Calculations on Ba₂CaPb₂Sn₄ (C2/m, monoclinic) with r²SCAN+rVV10 yield a magnetic moment of 0.00 μB/atom.

With r²SCAN+rVV10, we obtain for BiInTe₃ (R3̄m, rhombohedral) a formation energy of -0.32 eV/atom.

With HSE06 hybrid DFT, we obtain for BaY2S4 (P-4m2) a calculated band gap of 1.25 eV.

Calculations on LaMnPO (P4/nmm, tetragonal) with HSE06 hybrid DFT yield a calculated least direct gap of 1.89 eV and a density of 5.38 g/cm³. Experimentally, LaMnPO (P4/nmm) has a band gap of 1.0 eV (295 K, infrared transmission).

Calculations on W₆B (Amm2, orthorhombic) with r2SCAN meta-GGA yield a magnetic moment of 0.00 μB/atom.

Calculations on AgCuFe₂Se₄ (I4̄, tetragonal) with HSEsol yield a calculated least direct gap of 1.43 eV, a calculated band gap with spin-orbit coupling of 1.34 eV, a density of 5.59 g/cm³ and an energy above competing phases of 24 meV/atom.

With r2SCAN meta-GGA, we obtain for Sc2Ir5AlB2 (P4/mbm) a density of 13.78 g/cm³, an energy above competing phases of -77 meV/atom, a cohesive energy of 6.97 eV/atom and a states at Fermi level of 0.09 per eV per atom.

Calculations on Y₄Fe₃CoB₄ (Pmm2, orthorhombic) with r2SCAN meta-GGA yield a density of 5.68 g/cm³, an energy above competing phases of 241 meV/atom, a cohesive energy of 5.13 eV/atom and a states at Fermi level of 0.38 per eV per atom.

With r²SCAN+U+rVV10, we obtain for ZrV₂O₅ (Cmcm, orthorhombic) a density of 4.61 g/cm³ and an energy above competing phases of 67 meV/atom.

Calculations on Na₂NiIn₂O₅ (R3m, rhombohedral) with r²SCAN+U yield a density of 5.83 g/cm³ and an energy above competing phases of 63 meV/atom.

Calculations on the (0001) surface of Na₂HgGe (P6₃/mmc, hexagonal) with r²SCAN+rVV10 yield a work function of 1.60 eV.

Calculations on SrCdSb₂O₇ (Imma, orthorhombic) with HSE06 hybrid DFT yield a volume of 12.9 Å³/atom.

With r²SCAN+rVV10, we obtain for Hf2O3Se (P21/c) a magnetic moment of 0.00 μB/atom.

With r²SCAN+U+rVV10, we obtain for CoWO₃(SeO₄) (Cm, monoclinic) a calculated band gap of 3.09 eV.

With r²SCAN+U, we obtain for Ca₂VO₃ (P3̄m1, trigonal) a volume of 12.3 Å³/atom.

Calculations on Cu₂CoSe₃ (P6₃/mmc, hexagonal) with r²SCAN+rVV10 yield a density of 6.57 g/cm³, an energy above competing phases of 58 meV/atom, a cohesive energy of 3.79 eV/atom and a states at Fermi level of 0.31 per eV per atom.

With r²SCAN+U, we obtain for AgHfVO₅ (Pna2₁, orthorhombic) (without spin polarization) a density of 5.46 g/cm³.

Calculations on YbBO3 (R-3c) with r2SCAN meta-GGA yield a lead of the best altermagnetic order over the best other of -0.8 meV per magnetic atom.

Calculations on SrMnGe (P4/mmm, tetragonal) with r2SCAN meta-GGA yield a formation energy of -0.49 eV/atom.

With r²SCAN+rVV10, we obtain for MgZnNiPtS4 (P42mc) a volume of 19.3 Å³/atom.

Calculations on PdPb₂Se (R3̄m, rhombohedral) with HSE06 hybrid DFT yield a calculated band gap of 0.00 eV.

With HSE06 hybrid DFT, we obtain for CsLiMnS₂ (I4̄m2, tetragonal) a magnetic moment of 0.00 μB/atom.

With r2SCAN meta-GGA, we obtain for RbN (C2/m) (remark: the magnetic order is undecided) a largest atomic moment of 0.12 μB, a magnetisation of 0.00 T, a size of the spin polarisation at Fermi level of 0.00 % and a lead of parallel spins over the best other order of -1 meV per magnetic atom.

Calculations on MnP₂O₇ (Pa3̄, cubic) with r²SCAN+U yield a bulk modulus of 101 GPa.

Calculations on TiCrGe (P6̄2m, hexagonal) (double counting: fixed, bands: r2scan, kelvin: 600) with r²SCAN+DMFT at 600 K with a fixed double counting, paramagnetic yield a paramagnet's gap by DMFT of 0.0 eV, a paramagnet's largest lasting local moment along one axis by DMFT of 1.28 μB and a largest instantaneous local moment along one axis by DMFT of 2.36 μB.

With r²SCAN+D4, we obtain for As₂Te₃ (P6₃, hexagonal) a bulk modulus of 13 GPa. When As2Te3 (C2/m) is measured, the bulk modulus is 24 GPa (powder, high-pressure X-ray diffraction).

With r2SCAN meta-GGA, we obtain for the (011̄5) surface of LuScVFe₃ (R3m, rhombohedral) a surface energy of 2.01 J/m2.

With r2SCAN meta-GGA, we obtain for wurtzite ZnO (P63mc) a density of 5.72 g/cm³ and a cohesive energy of 3.79 eV/atom. Experiment gives it a density of 5.68 g/cm³ (hexagonal (6mm), single crystal) and a cohesive energy of 3.76 eV per atom (wurtzite).

Calculations on Fe3(PO4)(OH)6·3H2O (C2/m) with r²SCAN+U+rVV10 yield a bulk modulus of 69 GPa.

With r2SCAN meta-GGA, we obtain for Ba₂Sr₂BeO₅ (P1̄, triclinic) a calculated band gap of 3.64 eV.

With r²SCAN+rVV10, we obtain for FeCoRhSbAs₄ (Cc, monoclinic) a formation energy of -0.18 eV/atom.

Calculations on Ge₅Te₃ (R3m, rhombohedral) with r²SCAN+rVV10 yield a density of 6.02 g/cm³, an energy above competing phases of 94 meV/atom, a cohesive energy of 3.44 eV/atom and a states at Fermi level of 0.07 per eV per atom.